First-principles data

delafossite copper indium oxide (R-3m, rhombohedral); GGA-PBEsol; a-axis length 3.310 Å; cell length c 17.31 Å; mass per unit volume 6.380 g/cm3; mean NN distance 1.915 Å; shortest center-to-vertex distance in the Cu coordination polyhedron 1.824 Å; longest Cu bond length in the first coordination shell 1.824 Å; vs observed: a = 3.29, c = 17.39 Å (3-layer polytype, powder)
B1 sodium fluoride; PET-MAD-S 1.6+D3(BJ) (machine-learned potential); average volume per atom 11.9 Å³ per atom; vs observed: volume 12.44 Å³/atom (303 K, diffraction)
zinc-blende aluminium phosphide; GFN1-xTB (tight binding); average volume per atom 21.5 Å³ per atom
B1 yttrium monosulphide; r²SCAN; average volume per atom 21.1 Å³ per atom; vs observed: volume 20.65 Å³/atom (diffraction)
A15 Ta3Sn; GGA-PBEsol; E_f -0.08 eV per atom
tetragonal Ti2Ag (I4/mmm, tetragonal), +1.5% (001) biaxial strain; PET-OMAD-S (machine-learned potential); average volume per atom 16.6 Å³ per atom
fluorite-type lanthanum dihydride; GGA-PBEsol; a-axis length 5.595 Å; mass per unit volume 5.344 g/cm3; mean NN distance 2.423 Å; vs observed: a = 5.669 Å (X-ray powder camera), density 5.14 g/cm³ (fcc)
1T-palladium ditelluride; RPBE; average volume per atom 26.0 Å³ per atom; vs observed: volume 23.90 Å³/atom (113 K, diffraction)
zinc-blende carborundum, uniaxial [110] strain of +0.8%; GGA-PBEsol (remark: without LO-TO splitting); highest phonon wavenumber at q = 0 (without LO–TO splitting) 788 1/cm; vs observed: unstrained SiC (3C (zinc blende), F-43m): highest zone-centre phonon 797.5 cm⁻¹ (292 K, FTIR reflectance)
tetragonal ordered Ba0.5Sr0.5O (P4/mmm, tetragonal); PET-OMAD-S (machine-learned potential); average volume per atom 19.0 Å³ per atom
rhombohedral B2AsSb (R3m, rhombohedral), uniaxial [0001] strain of +3%; GGA-PBE; harmonic average of the effective mass of holes over crystal directions 0.233 m_0
gray antimony (Sb), uniaxial [1-100] strain of +0.5%; GGA-PBEsol (remark: doubtful); electronic DOS in a window of about ±0.2 eV centered on the Fermi energy 0.081 states/eV per atom; orientationally averaged unscreened plasma frequency 2.473 eV; bulk resistivity × MFP, directional mean 75.73 10⁻¹⁶ Ω m²